First-principles data

At the r2SCAN meta-GGA level, KNaBe₂F₆ (space group C2/c) shows a mean atomic volume of 12.2 Å^3/atom.

At the r2SCAN meta-GGA level, KNaTiF₆ (space group P312) shows a mean atomic volume of 16.4 Å^3/atom.

According to r2SCAN meta-GGA, YCu₂As₂O₄Te₂ (space group C2/m) has a mean atomic volume of 17.9 Å^3/atom.

According to r2SCAN+U, K₂InNpCl₆ (space group C2/m) has a mean atomic volume of 34.3 Å^3/atom.

At the r2SCAN+rVV10 level, RbLiPaTe₄ (space group P2₁/m) shows a mean atomic volume of 32.5 Å^3/atom.

According to r2SCAN meta-GGA, CaPd₄In (space group F4̄3m) has a mean atomic volume of 18.0 Å^3/atom.

According to r2SCAN meta-GGA, SrCaZn (space group P4/mmm) has a mean atomic volume of 33.7 Å^3/atom.

At the r2SCAN+rVV10 level, UCCl (space group C2/m) shows a mean atomic volume of 19.9 Å^3/atom.

According to r2SCAN meta-GGA, CaLaPd₅Ge₂ (space group P4/mmm) has a mean atomic volume of 18.7 Å^3/atom.

According to r2SCAN+rVV10, C₇H₈N₆O₂S (space group P1̄) has a mean atomic volume of 9.8 Å^3/atom. In the lab, it shows a volume of 10.57 Å³/atom (296 K, diffraction).

According to r2SCAN+rVV10, C₂₄H₃₄O₁₄ (space group P1̄) has a mean atomic volume of 8.6 Å^3/atom.

At the r2SCAN meta-GGA level, Sc₄Ag₃Au (space group P4/mmm) shows a mean atomic volume of 19.8 Å^3/atom.